HSE06 run on CdMg4Te8Zn3 [C2, monoclinic] finished: volume per atom = 32 Å^3/atom
evGW0@r2SCAN run on Ga2Si2S7 [C2/m] finished: calculated band gap = 2.6 eV
HSE06 run on CaGa3Li [I-4m2, tetragonal] finished: lowest Γ-point phonon frequency excluding acoustic modes (imaginary reported as negative) = 97.23 cm⁻¹
LDA run on CoGaU [P-62m, hexagonal], +0.8% equibiaxial strain in (0001) finished: net magnetization = 0.3 μB per atom; vs lab value: unstrained CoGaU (P-62m): saturation moment per atom 0.2167 μB (spontaneous magnetization)
LDA run on CoInNi2 [I-4m2, tetragonal] finished: net magnetization = 0.5 μB per atom
HSE12s run on ZrSnSe4 [Imm2] finished: calculated Eg^dir = 1.251 eV
r²SCAN run on NbPd6V [P-6m2, hexagonal] finished: bulk modulus B0 = 199 GPa
MACE-MPA-0 (machine-learned potential) run on CoPt2Ni3Si6 [P4mm], +0.5% uniaxial strain along [110] finished: volume per atom = 13 Å^3/atom
PET-OMat-S (machine-learned potential) run on In3Pd4Sn3 [Pm, monoclinic] finished: VRH shear modulus G = 22.15 GPa, aggregate Young's modulus Y (VRH) = 60.70 GPa, maximum zone-centre phonon frequency ω_max of the modelled cell = 173.8 cm⁻¹, total energy with respect to the P2/c-ordered phase = -5.068 meV/atom, ν_VRH = 0.370, longitudinal sound speed in the polycrystalline material = 3.489 km s⁻¹
LDA (VWN) run on L10 CoPt [P4/mmm, tetragonal] finished: calculated band gap = 0.0 eV; vs lab value: CoPt (phase not stated): band gap 0 eV (metallic, no gap)
r2SCAN+rVV10 run on Mo2O8Zr [P-3m1, trigonal], pressurized to 3 GPa finished: volume per atom = 13 Å^3/atom; vs lab value: Mo2O8Zr (C2/c) at ambient pressure: volume 13.00 Å³/atom (diffraction)
r²SCAN run on CdS [R3m, rhombohedral], [1-100] axis strained uniaxially by -1.5% finished: electron effective mass m* = 0.16 m0; vs lab value: unstrained CdS (wurtzite, P63mc): electron mass 0.21 m_e (300 K)